Calculated properties

evGW@r²SCAN run on monoclinic AgCdAlTe3 in Cm, No. 8, (001) in-plane biaxial strain of +1.6% finished: calculated electronic band gap = 1.59 eV
PET-MAD-S 1.6+D3(BJ) (machine-learned potential) run on triclinic C36H30N4 in P-1, No. 2, under 2 GPa finished: lowest ω_opt(Γ) (< 0 if imaginary) = 51.03 1/cm
DFT-PBEsol run on tetragonal TaMoRh2 in P4/mmm, No. 123, under 7.5 GPa finished: density of states within about 0.4 eV of the Fermi energy = 0.685 states/eV per atom
hybrid DFT (HSE06) run on tetragonal IrMn8 in I4/mmm, No. 139 (remark: not the ground state; doubtful) finished: density of states within about 0.2 eV of the Fermi energy = 0.779 states/eV per atom
hybrid DFT (HSE06) run on rhombohedral AgGaS2 in R-3m, No. 166 finished: V/N = 20.6 Å3/atom [measured: AgGaS2 (I-42d): volume 21.30 Å³/atom (diffraction)]
DFT-PBEsol run on orthorhombic TiNbW2Al12 in Pmmm, No. 47 finished: calculated electronic band gap = 0.00 eV
rev-vdW-DF2 run on α-nitrogen (N), -1.2% strain applied along the [110] axis finished: energy relative to the unstrained structure = -0.108 meV/atom, uniaxial normal stress (compression negative) = -0.028 GPa
hybrid DFT (HSE06) run on monoclinic BaMg2Si2O7 in C2/c, No. 15, +2% strain applied along the [100] axis finished: calculated smallest valence-to-conduction band gap at the same k-point = 6.496 eV, directional harmonic mean hole mass ⟨1/mh*⟩⁻¹ = 5.173 m_0
hybrid DFT (HSE06) run on rhombohedral Rb2CaSe2O8 in R-3m, No. 166 finished: calculated smallest valence-to-conduction band gap at the same k-point = 6.002 eV
PBE0 run on LiRhSe2 in P-3m1, at 8 GPa finished: calculated electronic band gap = 1.74 eV
DFT-PBEsol run on tetragonal LaCuSb2O7Cl in P4/mmm, No. 123 finished: V/N = 14.8 Å3/atom
rev-vdW-DF2 run on tetragonal Zr2WSi2 in P4/mbm, No. 127, +2.4% biaxial (001) strain at constant perpendicular cell length finished: density of states within about 0.2 eV of the Fermi energy = 0.353 states/eV per atom, energy relative to the unstrained structure = 25.37 meV/atom, average of the two in-plane principal stresses (tension taken as positive) = 9.487 GPa